First-principles data

Calculations on YCuMn<sub>3</sub>O<sub>8</sub> (#156) with PBE+U yield a formation enthalpy of -2.1 eV per atom.

Experimentally, Mg0.5Zn0.5O (alloy) has a band gap of 4.5 eV (film, metastable solid solution). Calculations on ordered Mg<sub>0.5</sub>Zn<sub>0.5</sub>O (#160) (-2% (10-10) biaxial strain) with PBE0@PBE yield a computed band gap of 4.1 eV.

Calculations on Zr<sub>2</sub>HfO<sub>6</sub> (#164) (using the Zr<sub>2</sub>TiO<sub>6</sub> cell parameters) with LAK yield a m<sub>h</sub>* (harmonic average over directions) of 0.710 m₀.

With PET-OMat-S (machine-learned potential), we obtain for Li<sub>3</sub>Mg<sub>3</sub>Ag<sub>2</sub> (#38) a volume of 19 Å³/atom.

Calculations on Pb<sub>2</sub>BiTaO<sub>6</sub> (#25) with rev-vdW-DF2 (remark: doubtful) yield a m<sub>h</sub>* (harmonic average over directions) of 1.366 m₀.

With WC, we obtain for W3Mo (P2/m) (-1.5% uniaxial strain along [100]) an average DOS within approximately ±0.2 eV of the Fermi level of 0.502 states/eV per atom.

Calculations on ordered Hf<sub>0.5</sub>Ti<sub>0.5</sub>N (#123) with r2SCAN yield an average DOS within approximately ±0.4 eV of the Fermi level of 0.373 states/eV per atom.

Calculations on CSi<sub>5</sub> (#119) (+1.5% shear, axes [100] and [001]) with PET-OMat-S (machine-learned potential) yield an E<sub>strain</sub> of 1.027 meV atom⁻¹ and a shear component of the stress tensor of 1.271 GPa.

Calculations on ordered WS<sub>0.5</sub>Se<sub>1.5</sub> (#156) (uniaxial strain ∥ [1-100]: -1%) with GW (G0W0@PBE) yield a computed band gap of 1.2 eV.

Calculations on GaAlPSb (#25) (+4.5% shear, axes [010] and [001]) with PW91 yield a computed band gap of 0.2 eV.

Experiment gives unstrained Zr0.5Ti0.5O2 (alloy, Pbcn) a band gap of 3.65 eV (diffuse reflectance at room temperature). Calculations on ordered Zr<sub>0.5</sub>Ti<sub>0.5</sub>O<sub>2</sub> (#119) (using the HfZrO<sub>4</sub> cell parameters) with GW (G0W0@PBE) yield a computed direct gap E<sub>g</sub>,dir of 3.801 eV.

With PBE, we obtain for CoCuAl<sub>2</sub> (#99) a computed band gap of 0.0 eV.